Simulation summary

crystal; space group; case; theory; result; measured
Al3Mn4; No. 12; -; r²SCAN; "modulus of elasticity in shear 57 GPa; Young modulus 136 GPa"; -
Ga2Mn; No. 2; (1-10) surface; r²SCAN; workfunction 4.17 eV; -
SnIn2ZnP4; No. 121; (110) surface; r²SCAN; surface energy γ 0.76 J m-2; -
CaCu2S2; P-3m1; -; r²SCAN; "modulus of elasticity in shear 38 GPa; Young modulus 98 GPa"; -
manganese tetraboride (MnB4); No. 229; (110) surface, no spin; r²SCAN; surface energy γ 0.41 J m-2; -
LiBaP3O9·3H2O; No. 2; -; an optimally tuned hybrid (PBE-based, with a spin-orbit correction); calculated optimally tuned hybrid-functional separation between the lowest direct gap and the fundamental gap 0.00 eV; -
HfTiO4; P21212; -; HSE06; "calculated minimum direct band gap 4.38 eV; D_calc 7.19 g/cc; E_hull (compound itself excluded from the hull) 56 meV per atom"; HfTiO4 (Pbcn): density = 7.21 g/cm³
alpha-trimanganese tetraoxide; -; -; HSE06; calculated band gap 2.93 eV; -
Hg2Cd2TeSe3; C2; -; r2SCAN+rVV10; V/N 30.1 Å³/atom; -
PdCr2O6; P42/mnm; -; r2SCAN+U; "modulus of elasticity in shear 98 GPa; Young modulus 258 GPa"; -
titanium(II) sulfide (TiS); No. 187; element: S, hole: whole; r2SCAN, with a whole hole; "S K-edge energy at the first inflection point (full core hole) 2471.6 eV; S K-edge first-peak energy with a full core hole 2472.7 eV; full-core-hole (FCH) S 1s photoabsorption cross section at the lowest-energy peak 0.161 Mb; S K-edge XAS energy at maximum intensity, E_max (FCH) 2472.7 eV"; -
CdCu2GeTe3S; No. 8; -; a calculation of effective masses (r2SCAN on HSE06's structure, without spin-orbit coupling); "mean hole effective mass m_h* 0.39 m_e; hole effective mass in the lightest direction 0.16 m_e; effective hole mass m_h* along the direction of largest mass 1.77 m_e; m*_DOS,h 0.68 m_e; energy separation between the highest and second-highest valence bands at the VBM k-point 0.15 eV; smallest energy separation to the next band among states near the valence band maximum 0.06 eV"; -
LiSb3O4Cl2; Amm2; (104) surface; r2SCAN+rVV10; surface energy γ 0.49 J m-2; -
Li3GaB2O6; No. 2; -; r²SCAN; net spin moment 0.00 Bohr magnetons per atom; -
ordered LiTe0.5S1.5; No. 14; -; HSE06, with r2SCAN's spin-orbit correction; calculated cell absorber E_g 1.59 eV; optical gap = 1.95 eV (at an unstated temperature, from the optical absorption spectrum)
TiTa2C3; Immm; -; r²SCAN; V/N 10.8 Å³/atom; -
Ba7HfB6O18; No. 148; -; r²SCAN; "D_calc 5.14 g/cc; E_hull (compound itself excluded from the hull) -16 meV per atom; atomization energy per atom 6.50 eV per atom"; -
HfK2TeO6; No. 146; no spin; r²SCAN; "modulus of elasticity in shear 33.2 GPa; Young modulus 86.5 GPa"; -
ScI2Cl; No. 12; -; r2SCAN+rVV10; "modulus of elasticity in shear 7 GPa; Young modulus 17 GPa"; -
Bi2Ba4O9; No. 2; (02-1) surface; r²SCAN; VBM depth below vacuum 3.76 eV; -
orthorhombic NbCaO3; -; (001) surface; r²SCAN; surface energy γ 1.38 J m-2; -
SrV2O5; Pmmn; -; r²SCAN; "modulus of elasticity in shear 46 GPa; Young modulus 113 GPa"; -
AlGeSe3; No. 148; -; HSE06; "calculated minimum direct band gap 2.42 eV; calculated band gap in the presence of spin-orbit coupling 2.00 eV"; -
CuSbSe; No. 31; -; optB86b-vdW; ΔE_f -0.09 eV per atom; -